Compound & Symmetry & System & Functional & Remark & Result & expt. \\
\hline
Ba2SbTaO6 & P4/mmm & - & SevenNet-0 (machine-learned potential) & - & bulk modulus B$_{0}$ 115 GPa & - \\
Mg$_{3}$Cd$_{3}$SSe$_{5}$ & P3m1 & - & MACE-MPA-0+D3(BJ) (machine-learned potential) & - & Hill shear modulus 13.57 GPa; E$_{VRH}$ 37.14 GPa; elastic stiffness coefficient c$_{11}$ 66.87 GPa; elastic stiffness coefficient c$_{12}$ 42.53 GPa; elastic stiffness coefficient c$_{13}$ 32.64 GPa; elastic stiffness coefficient c$_{33}$ 74.80 GPa & - \\
In$_{2}$PAs & P$\bar{4}$m2 & +0.8% biaxial strain in the (110) plane & PBEsol & - & strain energy E$_{s}$ 0.682 meV/atom; average in-plane stress (σ$_{xx}$ + σ$_{yy}$)/2 (tensile > 0) 0.601 GPa & - \\
wurtzite InSb & P6$_{3}$mc & - & PET-OMAD-S+D3(BJ) (machine-learned potential) & - & minimum optical phonon frequency ω$_{min}$ at the Γ point (imaginary modes negative) 26.31 1/cm & - \\
tetragonal PbTiO3 & P4mm & +0.75% uniaxial strain along [110] & PET-OMat-S+D3(BJ) (machine-learned potential) & doubtful: it relaxed to a cell whose proportions differ from the given one's by over 8% & mean atomic volume 13 Å³/atom & unstrained PbTiO3 (P4mm): volume 12.67 Å³/atom (158 K, diffraction) \\
Fe4Co5Pt & Cmmm & -0.5% uniaxial strain along [001] & PBEsol & - & longest Fe bond length in the first coordination shell 2.829 Å; mean transverse strain ε$_{trans}$ 0.164 % & - \\
sillimanite (Al2SiO5) & Pnma & - & r²SCAN & - & lattice parameter a 7.670 Å; b-axis lattice constant 5.768 Å; c-axis lattice parameter 7.497 Å; mass density 3.245 g/cm3; mean NN distance 1.677 Å; smallest first-neighbour distance of aluminum 1.710 Å & a = 7.675, b = 5.775, c = 7.486 Å (diffraction, on the paper's own axes), density 3.24 g/cm³ (sillimanite, calculated from unit cell) \\
rock-salt HfB & - & - & LDA & - & mean atomic volume 13 Å³/atom & - \\
In & Pm$\bar{3}$m & - & PBE & - & lattice parameter a 3.069 Å; mass density 6.596 g/cm3; mean NN distance 3.069 Å; shortest interatomic distance involving In 3.069 Å & In (phase not stated): density 7.28 g/cm³ (4.2 K) \\
SiO2 & P41212 & at 6 GPa & vdW-DF-cx & - & calculated smallest valence-to-conduction band gap at the same k-point 5.890 eV & SiO2 (P42/mnm) at ambient pressure: optical gap 8.75 eV (single crystal, 290 K, optical absorption threshold) \\
TiSnS4 & I-4 & -3% uniaxial strain along [001] & LDA & - & strain energy E$_{s}$ 1.516 meV/atom; uniaxial stress (+ tensile, − compressive) -0.636 GPa & - \\
EuO & Fm-3m & -0.5% uniaxial strain along [111] & PBE & doubtful & near-Fermi-level density of states (DOS, window half-width ≈ 0.2 eV) 0.723 states/eV per atom; spin polarization around the Fermi energy 83.58 % & - \\
lithium niobate-type ZnGeO$_{3}$ & - & +2% biaxial strain in the (10-10) plane & GLLB-SC & - & electron effective mass m* 0.24 m₀ & - \\
sperrylite (PtAs$_{2}$) & - & - & PET-OMAD-S (machine-learned potential) & - & mean atomic volume 18 Å³/atom & volume 17.71 Å³/atom (diffraction) \\
W-Ga compound WGa$_{4}$ & Immm & - & WC & - & near-Fermi-level density of states (DOS, window half-width ≈ 0.2 eV) 0.371 states/eV per atom & - \\
CsCaH3 & Pm-3m & +1% biaxial strain in the (111) plane & r²SCAN+D4 & - & m$_{h}$* (harmonic average over directions) 0.944 m₀; strain energy E$_{s}$ 0.713 meV/atom; average in-plane stress (σ$_{xx}$ + σ$_{yy}$)/2 (tensile > 0) 0.584 GPa & - \\